formula & symmetry & system & measured & theory & remark & computed band gap [eV] \\
\hline
ordered Sc0.8Al0.1In0.1N & P2/m & - & - & HSE06 hybrid DFT & doubtful: the step to a band edge, which was taken from another method's bands, may not hold here & 1.33 \\
In2BiSbSe3Te3 & - & 2D sheet & - & HSE06@PBE & - & 1.03 \\
B12PbGe & P4/mmm & - & - & HSE06 hybrid DFT & - & 0.97 \\
CsCl-type CoGa & - & uniaxially strained by -2.4% along [110] & - & DFT (PBE) & - & 0.00 \\
ordered Hg0.5Zn0.5Te & P-4m2 & uniaxially strained by -1.5% along [110] & - & DFT (PBEsol) & doubtful: the gap is so narrow that the bands may be crossed or inverted & 0.02 \\
KYO2 & R-3m & - & - & HSE06@PBE & - & 5.70 \\
Sc3AlO6 & Cm & at 4 GPa & - & mBJ & - & 5.45 \\
cupric oxide & P42/mmc & +3% (001) biaxial strain & - & PBE+D3(BJ) & - & 0.00 \\
Cr2SO9 & Cmmm & - & - & DFT (PBE) & - & 0.00 \\
AsBi3 & Cm & - & - & optB88-vdW & - & 0.00 \\
Ni2RuGe & Fm-3m & - & - & PW91 & - & 0.00 \\
KLaTi2O6 & Amm2 & - & - & HSE06 hybrid DFT & - & 3.35 \\
Ti3Co3Ge2Si & P-6 & uniaxially strained by +3.6% along [1-100] & - & r2SCAN meta-GGA & - & 0.00 \\
titanium monosilicide & Cmmm & +1% (010) biaxial strain & unstrained TiSi (Pnma): band gap 0 eV (metallic, no gap) & DFT (PBE) & - & 0.00 \\
MgAg6 & I4/mmm & - & - & DFT (PBEsol) & - & 0.00 \\
B3 hafnium nitride & - & +2% (110) biaxial strain & unstrained HfN (Fm-3m): band gap 0 eV (a metal, no gap) & PW91 & - & 0.00 \\
GaP & R-3m & +1.5% biaxial strain in the (0001) plane & unstrained GaP (sphalerite, F-43m): band gap 2.24 eV (298 K) & HSE06@PBE & - & 1.58 \\
β-tin nitride & - & - & Sn3N4 (γ, spinel, Fd-3m): band gap 1.6 eV (direct, approximate) & PBE0@PBE & - & 1.99 \\
bismuth antimonate & Cmmm & - & - & GW (G0W0 from PBE) & - & 1.70 \\
NaPb2Se6I & Fm-3m & - & - & DFT (PBEsol) & - & 0.00 \\
yttrium orthoaluminate & R-3c & - & - & DFT-LDA & - & 5.03 \\
AlPt & R-3m & on the lattice of NiPt & unstrained AlPt (cubic chiral B20 (FeSi type), P213): band gap 0 eV (metallic, no gap) & DFT (PBE) & - & 0.00 \\
Sr2H2ClBr & P4mm & ε = +1.6% along [100], all other strain components zero & - & DFT (PBEsol) & - & 3.71 \\
Na6SbBi & P-6m2 & uniaxially strained by +0.5% along [1-100] & - & r2SCAN meta-GGA & - & 0.55 \\